## MgZn5Te6 [P3m1], +1.6% biaxial strain in the (10-10) plane
evGW0@PBEsol results
calculated min. direct gap: 2.224 eV

## AlSiP [P3m1]
GW (G0W0 from r2SCAN) results
calculated min. direct gap: 2.852 eV

## CuKS [Cmcm]
DD-r2SCANH+SOC results
calculated min. direct gap: 2.021 eV

## kesterite ZnCu$_2$GeS$_4$ [I$\bar{4}$]
DD-RSH-CAM results
calculated min. direct gap: 2.370 eV
experiment: band gap = 2.25 eV (single crystal, spectroscopic ellipsometry at room temperature)

## In3AlO6 [P-6m2], -0.8% uniaxial strain along [11-20]
GW (G0W0 from HSE06) results
calculated min. direct gap: 3.774 eV

## Zn$_2$CdBeS$_4$ [R3m], under biaxial strain of +3% in the (0001) plane, other dimensions fixed
DSH results
calculated min. direct gap: 3.398 eV

## SnMg$_2$Cs$_4$Si [Amm2]
LC-ωPBE+SOC results
calculated min. direct gap: 4.458 eV
VRH shear modulus G: 5.66 GPa
Hill-averaged Young's modulus: 14.89 GPa
ν$_{VRH}$: 0.316
longitudinal wave velocity of the polycrystalline aggregate: 2.479 km s⁻¹
polycrystalline transverse sound velocity: 1.285 km s⁻¹

## Cu2ZnSiSeSTe2 [Cm]
HSE06 results
calculated min. direct gap: 1.055 eV

## cubic CdSe [F$\bar{4}$3m], -3% uniaxial strain parallel to [111]
HSE06 results
calculated min. direct gap: 1.417 eV
experiment: unstrained CdSe (zincblende, F-43m): band gap = 1.67 eV

## Al$_2$In$_4$As$_3$P$_3$ [P3m1]
HISS+SOC results
calculated min. direct gap: 1.631 eV

## Bi2CaBaO4I2 [Amm2], (001) in-plane biaxial strain of +2%
HSE06 results
calculated min. direct gap: 4.063 eV

## Fr$_5$HF$_4$ [I4/m]
HSE06 results
calculated min. direct gap: 4.452 eV

## SrMg2AsBi [P3m1]
HSE06 results
calculated min. direct gap: 1.102 eV

## Cd$_3$ZnS$_2$Te$_2$ [Cm]
r2SCAN50 results
calculated min. direct gap: 3.740 eV

## β-Si$_3$N$_4$, pressure: 6 GPa
HSE06 results
calculated min. direct gap: 6.136 eV
experiment: Si3N4 (Fd-3m) at ambient pressure: band gap = 5.05 eV

## elpasolite Cs2KAlF6 [Fm-3m]
PBE0 results
calculated min. direct gap: 9.745 eV